SiSe2 (P63/mmc, No. 194)
functional: rVV10
volume: 21.4 Å³/atom
observed: SiSe2 (Ibam): volume = 28.28 Å³/atom (diffraction)

Fr2HfCl6 (P-3m1)
functional: PBEsol
volume: 31.0 Å³/atom

MnFe3Co2Ni2 (Amm2, No. 38), P = 5 GPa
functional: MEAM (force field)
volume: 11.2 Å³/atom

In2AlN3 (P3m1, No. 156)
functional: PBEsol
volume: 13.7 Å³/atom

Ta2Re4Mo (C2/m, No. 12)
functional: r2SCAN
volume: 15.7 Å³/atom

La2NiGaO6 (C2/m, No. 12), nonmagnetic calculation
functional: r2SCAN
volume: 11.5 Å³/atom

Mg2YSbO6 (R3, No. 146)
functional: LAK
volume: 11.8 Å³/atom

Au7Pd2In2 (Immm, No. 71)
functional: PBEsol
volume: 17.8 Å³/atom

Sc5BiSe4 (Immm, No. 71), (001) biaxial strain, ε = -1%
functional: SevenNet-0 (machine-learned potential)
volume: 21.9 Å³/atom

double perovskite MgLa2GeO6
functional: r2SCAN
volume: 11.7 Å³/atom

Pd5SnPb (P4/mmm, No. 123), +1% strain applied along the [001] axis
functional: PBEsol
volume: 17.5 Å³/atom

Cd4MgPbSe4Te2 (Pmm2, No. 25), P = 3 GPa
functional: r2SCAN
volume: 30.3 Å³/atom